Simulation summary

- rock-salt ytterbium monosulfide [Fm$\bar{3}$m]: optB86b-vdW (remark: the same as its TO mode, since it is a metal in this method) zone-centre longitudinal optic mode frequency 232 1/cm; vs experiment: zone-centre LO phonon = 272 cm⁻¹ (300 K)
- perovskite holmium cobaltite: HSEsol unit-cell edge length a 5.326 Å, b-axis lattice constant 7.251 Å, lattice parameter c 5.049 Å; vs experiment: a = 5.416, b = 7.375, c = 5.144 Å (diffraction, on the paper's own axes)
- alpha-magnesium hydride: r²SCAN unit-cell edge length a 4.478 Å, lattice parameter c 2.990 Å; vs experiment: a = 4.517, c = 3.021 Å (rutile, 298 K)
- anglesite (lead(II) sulfate): PBEsol unit-cell edge length a 8.430 Å, lattice parameter c 6.963 Å; vs experiment: a = 8.48 Å (synchrotron powder XRD, on the paper's own axes)
- Bi$_3$FeMo$_2$O$_{12}$ (bismuth iron molybdate) [C2/c]: r²SCAN+U heat of formation -1.74 eV atom⁻¹
- Mn$_2$CaO$_4$ marokite: rev-vdW-DF2 local spin moment on Mn 3.01 Bohr magnetons; vs experiment: ordered moment = 3.6 μB (orthorhombic, for Mn, 4.2 K)
- Ruddlesden-Popper ZrBa$_2$S$_4$: revPBE+D3 unit-cell edge length a 4.933 Å, lattice parameter c 15.660 Å; vs experiment: a = 4.854, c = 15.911 Å (single crystal, 100 K, single-crystal X-ray diffraction)
- Ti2GeC MAX phase [P63/mmc]: r²SCAN compression modulus 166 GPa; vs experiment: bulk modulus = 211 GPa (298 K, compression)
- K$_4$Si$_{23}$ (potassium silicide) [Pm$\bar{3}$n]: revTPSS unit-cell edge length a 10.261 Å; vs experiment: a = 10.275 Å (clathrate I)
- A15 SnV$_3$ [Pm$\bar{3}$n]: r²SCAN+rVV10 local spin moment on V 1.45 Bohr magnetons
- corundum-type chromium(III) oxide: r²SCANh orientation-averaged shear modulus G 126 GPa, E (polycrystalline average) 322 GPa, aggregate Poisson's ratio 0.279, C$_{11}$ 387 GPa, C$_{12}$ 159 GPa, C$_{13}$ 180 GPa; vs experiment: shear modulus = 123.2 GPa (eskolaite, single crystal, 298 K, isotropic average), Young's modulus = 276 GPa (probably elevated), Poisson's ratio = 0.266 (isotropic average of measured elastic constants), C11 = 374 GPa (eskolaite, 298 K), C12 = 148 GPa (single crystal), C13 = 175 GPa (eskolaite, 298 K)
- Hg$_3$AsS$_4$Br [P6$_3$mc]: r²SCAN0 average volume per atom 25.9 Å³ per atom
- rhombohedral BiI3 [R-3]: BEEF-vdW unit-cell edge length a 7.839 Å, lattice parameter c 22.410 Å; vs experiment: a = 7.5 Å
- Li$_2$GeO$_3$ (lithium metagermanate) [Cmc2$_1$]: optB88-vdW compression modulus 74 GPa
- indium monotelluride-II: SCAN heat of formation -0.33 eV atom⁻¹; vs experiment: InTe (I4/mcm): formation enthalpy = -17.2 kcal/mol (298 K)
- SrIn$_2$O$_4$ (strontium indate) [Pnma]: PBE calculated VBM–CBM gap 1.82 eV; vs experiment: band gap = 3.67 eV (orthorhombic, powder, diffuse reflectance)
- rock-salt thorium monocarbide [Fm$\bar{3}$m]: r²SCAN average volume per atom 19.3 Å³ per atom
- PtAs2 [Pa-3]: HSEsol calculated direct gap E$_g$^dir 1.50 eV
- Ca3Al2Si3O12 [Ia-3d]: PBE C$_{33}$ 287 GPa, C$_{44}$ 93.6 GPa, C$_{66}$ 93.6 GPa; vs experiment: C44 = 105 GPa (295 K, Brillouin scattering)
- VOCl [Pmmn]: optB88-vdW (remark: in its own antiferromagnetic order) magnetization M 0.00 Bohr magnetons per atom
- rock-salt ytterbium monoselenide: BLYP compression modulus 43 GPa; vs experiment: bulk modulus = 61 GPa (298 K)
- bixbyite scandia: PBEsol, at 300 K with vibrations, on the crystal relaxed again in that average volume per atom 11.8 Å³ per atom; vs experiment: volume = 11.96 Å³/atom (diffraction)
- TaFe2 [P63/mmc]: r²SCAN+rVV10 local spin moment on Ta 0.26 Bohr magnetons, local spin moment on Fe 2.52 Bohr magnetons
- CoTa2O6 [P42/mnm]: PBE+D3 (remark: D3 may have made this false) static k value 36.6; vs experiment: static permittivity = 29 (ceramic, at microwave frequency)